DFT results

| Compound | Space group | Case | measured | Theory | Remark | Result |
|---|---|---|---|---|---|---|
| γ-Sn3N4 | - | - | a = 9.037 Å (γ, spinel) | r2SCAN0 | - | unit-cell edge length a 8.953 Å |
| CoB | Pnma | - | a = 5.243, b = 3.037, c = 3.948 Å (diffraction, on the paper's own axes) | r2SCAN+rVV10 | - | unit-cell edge length a 5.100 Å; length of lattice vector b 3.041 Å; cell parameter along the c axis 3.876 Å |
| Ba2V4Te3O18 | C2/c | - | - | RPBE | it relaxed far from the starting structure | ΔE_f -1.98 eV per atom |
| perovskite RbCoF3 | - | - | - | BEEF-vdW | - | ΔE_f -2.35 eV per atom |
| Bi2Ga4O9 | Pbam | - | - | BLYP | - | rigidity modulus μ of the isotropic aggregate 47.5 GPa; effective isotropic Young modulus Y 119 GPa; Poisson coefficient ν in the isotropic approximation 0.254; elastic stiffness coefficient c11 120 GPa; elastic stiffness coefficient c12 56.3 GPa; elastic stiffness coefficient c13 43.0 GPa |
| rocksalt KCl | - | - | refractive index 1.49 (at 1064 nm) | r2SCAN+D3 | of the electrons alone, at long wavelengths | refr. index 1.51; birefringence 0.000 |
| rocksalt LaP | - | - | formation enthalpy -72.2 kcal/mol (NaCl type) | r2SCANh | - | ΔE_f -1.89 eV per atom |
| Rh2S3 | Pbcn | - | formation enthalpy -260 kJ/mol (298 K, thermochemical tables) | rev-vdW-DF2 | - | ΔE_f -0.57 eV per atom |
| ZrCl3 | P63/mcm | - | - | GGA-PBEsol | - | calculated bandgap 0.00 eV |
| SrMgSnSe4 | Fdd2 | using the r2SCAN-rVV10 relaxed structure | SrMgSnSe4 (orthorhombic): band gap 1.8 eV | G0W0@r2SCAN | - | calculated bandgap 3.43 eV |
| Ba4Ge3S9Cl2 | P6_3 | - | a = 9.82, c = 12.054 Å (hexagonal) | GGA-PBE | - | unit-cell edge length a 9.991 Å; cell parameter along the c axis 12.224 Å |
| tetragonal SrMoO4 | - | - | - | r2SCAN0 | - | optical dielectric constant 3.22 |